We ran PBE0@PBE on YAlO₃ in R3̄c, no. 167 and found that its calculated direct band gap is 7.817 eV. We ran PBE on a sheet of MoSeTe and found that its conduction band minimum below the vacuum level is 3.86 eV. We ran PBE on AlP in F-43m (on the lattice of AlAs) and found that its static relative permittivity is 11.5. Measurements on unstrained AlP (zincblende, F-43m) find a static permittivity of 9.8. When ordered InP₀.₃₇₅As₀.₆₂₅ in Amm2, no. 38 is calculated with PET-OMat-S (machine-learned potential), the Voigt–Reuss–Hill shear modulus is 27.84 GPa, the polycrystalline Young's modulus (Hill) is 70.79 GPa, the Poisson's ratio (Hill) is 0.271, the theoretical Vickers hardness (Hv, empirical model) is 4.204 GPa, the longitudinal wave speed cL in a polycrystal is 4.186 km s⁻¹ and the transverse elastic wave velocity in the polycrystal is 2.345 km s⁻¹. We ran PBEsol on a sheet of MnBr₂ (both in-plane lattice constants changed by +1%) and found that its IP is 5.82 eV. When CoTa2 in Fm-3m is calculated with PBEsol, the average volume per atom is 16.9 Å3/atom. When CoTa2 (I4/mcm) is measured, the volume is 15.49 Å³/atom (diffraction). When TiAg in P-6m2 is calculated with EAM (force field), the average volume per atom is 17.7 Å3/atom. Measurements on TiAg (P4/mmm) find a volume of 17.17 Å³/atom (diffraction). We ran PET-OMat-S (machine-learned potential) on PtCuGa2 in P4/mmm (remark: without LO-TO splitting) and found that its highest-frequency Γ mode without LO–TO splitting is 222 cm^-1.